Calculated properties

According to SCAN+rVV10, NbO₂F (niobium dioxide fluoride) (Cc) has a mean atomic volume of 13.9 Å³/atom.
According to vdW-DF3-opt1, alpha-elemental nitrogen (Pa3̄) (at 3 GPa) (remark: without LO-TO splitting) has a highest Γ-point phonon frequency of 2343 cm-1. When N2 (Pa-3) at ambient pressure is measured, the highest zone-centre phonon is 2328 cm⁻¹ (Raman).
At the HSE06 level, ordered Ga₀.₅Al₀.₅N (P3m1) shows a calculated min. direct gap of 4.225 eV.
According to r2SCAN, Co₂AgAl₃ (P4/mmm) has a density of states within about 0.2 eV of the Fermi energy of 0.472 states/eV per atom, an unscreened plasma energy averaged over polarisation directions of 4.250 eV, an in-plane Drude plasma frequency of 3.832 eV, an intraband plasma frequency ωp (E ∥ c) of 4.982 eV, a directionally averaged resistivity–mean free path product of 13.76 10⁻¹⁶ Ω m² and a (ρλ)_ab of 15.48 10⁻¹⁶ Ω m².
At the PET-OMat-S (machine-learned potential) level, Sn₂Ge₃Se₂Te₃ (R3m) shows a bulk modulus B0 of 30 GPa.
At the r2SCAN level, Al3BP4 (P-4m2) (on the lattice of Ga3BP4) shows an average nearest-neighbor distance ⟨dNN⟩ of 2.242 angstrom and a ⟨d⟩ from the Al site to its 4 NNs of 2.321 angstrom.
According to SCAN+rVV10, wurtzite indium monophosphide (P6₃mc) (+1.5% uniaxial strain along [1-100]) has a calculated min. direct gap of 1.025 eV. Experiment gives InP (P63mc) a band gap of 1.42 eV (nanostructure, 300 K, photoluminescence).
According to r2SCAN, MgLa₂SiO₆ (R3̄) has a directional harmonic mean hole mass ⟨1/mh*⟩⁻¹ of 1.788 m_e.
According to PBEsol, Sc₄AsSb₂Bi (P2/m) has a mean atomic volume of 23.7 Å³/atom.
At the HSE06 level, VO (vanadium(II) oxide) (P4/nmm) shows a mean atomic volume of 8.6 Å³/atom. In the lab, VO (Fm-3m) shows a volume of 8.74 Å³/atom (diffraction).
According to OFR2, Cu₃In₄ (Cmmm) has a density of states within about 0.2 eV of the Fermi energy of 0.324 states/eV per atom.
According to PBEsol, Zr₃N₂O₃ (Cmcm) has a mean atomic volume of 14.1 Å³/atom.